Be₂SSe (space group P4̄m2) by GGA-PBEsol (remark: without LO-TO splitting) → maximum zone-center phonon frequency (no LO-TO splitting) 634 cm-1
Cs3SeO4H (space group P-43m) by r2SCAN meta-GGA (remark: without LO-TO splitting) → maximum zone-center phonon frequency (no LO-TO splitting) 842 cm-1
InGaS₂ (space group Pmn2₁) by DFT-LDA (remark: without LO-TO splitting) → maximum zone-center phonon frequency (no LO-TO splitting) 367 cm-1
LiSr₂NS (space group P4/mmm) by PET-OMat-S (machine-learned potential) (remark: without LO-TO splitting) → maximum zone-center phonon frequency (no LO-TO splitting) 570 cm-1
LaRuIrB2 (space group I-4m2) by PET-OMat-S (machine-learned potential) (remark: without LO-TO splitting) → maximum zone-center phonon frequency (no LO-TO splitting) 586 cm-1
Ir₅ZnAl₄ (space group P4/mmm) by GGA-PBEsol (remark: without LO-TO splitting) → maximum zone-center phonon frequency (no LO-TO splitting) 442 cm-1
ZrV₂O₄ (space group Imma) by HSE06 hybrid DFT (remark: without LO-TO splitting) → maximum zone-center phonon frequency (no LO-TO splitting) 685 cm-1
Zn₂Cu (space group P4/nmm), -1.2% biaxial strain in the (001) plane by r2SCAN meta-GGA (remark: without LO-TO splitting) → maximum zone-center phonon frequency (no LO-TO splitting) 223 cm-1
BeZn₂Se₃ (space group P3m1), at 1 GPa by GGA-PBEsol (remark: without LO-TO splitting) → maximum zone-center phonon frequency (no LO-TO splitting) 526 cm-1; vs lab value: BeZn2Se3 (alloy, F-43m) at ambient pressure: highest zone-centre phonon 466 cm⁻¹ (Raman backscattering)
Mg₃CdO₄ (space group P4/mmm) by GGA-PBEsol (remark: without LO-TO splitting) → maximum zone-center phonon frequency (no LO-TO splitting) 600 cm-1
HfPd₂Ni (space group I4/mmm) by r2SCAN meta-GGA (remark: doubtful: differences from other cells or methods may come from unequal k-meshes, smearings or other settings; without LO-TO splitting) → maximum zone-center phonon frequency (no LO-TO splitting) 205 cm-1
Cs₂RbMg₃H₉ (space group R3̄m), -3% uniaxial strain along [11-20], other dimensions held by HSE06 hybrid DFT (remark: without LO-TO splitting) → maximum zone-center phonon frequency (no LO-TO splitting) 1300 cm-1
2H-gallium arsenide, +3% biaxial strain in the (11-20) plane, other dimensions held by HSE06 hybrid DFT (remark: without LO-TO splitting) → maximum zone-center phonon frequency (no LO-TO splitting) 255 cm-1; vs lab value: GaAs (P63mc): highest zone-centre phonon 267 cm⁻¹ (nanostructure, Raman scattering at room temperature)
Sr2CdO3 (space group I4/mmm) by SevenNet-l3i5+D3(BJ) (machine-learned potential) (remark: without LO-TO splitting) → maximum zone-center phonon frequency (no LO-TO splitting) 448 cm-1
WAl2Cu (space group P4/mmm) by SG4 (remark: without LO-TO splitting) → maximum zone-center phonon frequency (no LO-TO splitting) 301 cm-1
Sn3SiGe4 (space group Cm), -3% uniaxial strain along [001] by GGA-PBEsol (remark: without LO-TO splitting) → maximum zone-center phonon frequency (no LO-TO splitting) 332 cm-1